Computed values

Crystal	Symmetry	Case	Functional	Cell volume per atom [Å³ per atom]	observed
FeOCl-type TiNBr	-	+1.5% biaxial strain parallel to (001)	PET-OMAD-S+D3(BJ) (machine-learned potential)	17.3	unstrained TiNBr (Pmmn): volume = 18.26 Å³/atom (diffraction)
SnGe2O6	C222	-	rigid-ion Morse (force field)	19.2	-
trigonal MoNbN<sub>2</sub>	No. 164	ordered, space group P-3m1, 62% unlike pairs	DFT (PBE)	10.5	-
ZnGaPS	R3m	-	r2SCAN meta-GGA	20.1	-
Ag3Cu2NiSn2	Pmm2	-1.5% biaxial strain in the (010) plane	DFT-LDA	15.3	-
zinc-blende SiGe	F-43m	-	DFT (PBEsol)	21.5	-
Ga3AlO6	Cm	-0.5% biaxial strain in the (100) plane	MACE-MPA-0 (machine-learned potential)	10.5	-
monoclinic Nb<sub>3</sub>TaO<sub>8</sub>	No. 12	-	DFT (PBE)	12.0	-
MgSiP2	Pna21	-	PET-MAD-S 1.6 (machine-learned potential)	21.1	MgSiP2 (I-42d): volume = 20.65 Å³/atom (diffraction)
D022 Pt<sub>3</sub>V	-	-	CHGNet 0.3.0 (machine-learned potential)	15.0	volume = 14.58 Å³/atom (diffraction)
rhombohedral Sn<sub>2</sub>Si<sub>2</sub>CGe<sub>3</sub>	No. 160	pressurized to 3 GPa	PET-OMat-S (machine-learned potential)	21.6	-
Al7Te10	R32	-1% biaxial strain in the (10-10) plane	DFT (PBEsol)	31.1	-
tetragonal MgNaAs	No. 129	pressurized to 1 GPa	DFT (PBE)	23.1	MgNaAs (P4/nmm) at ambient pressure: volume = 23.18 Å³/atom (diffraction)
monoclinic Fe<sub>2</sub>BiLi<sub>3</sub>O<sub>6</sub>	No. 12	-	PBE+U	11.1	-
tetragonal Sn<sub>2</sub>PbCaO<sub>6</sub>	No. 123	-	r2SCAN meta-GGA	13.2	-
tetragonal ZnCdSe<sub>2</sub>	No. 115	-	DFT (PBEsol)	25.2	-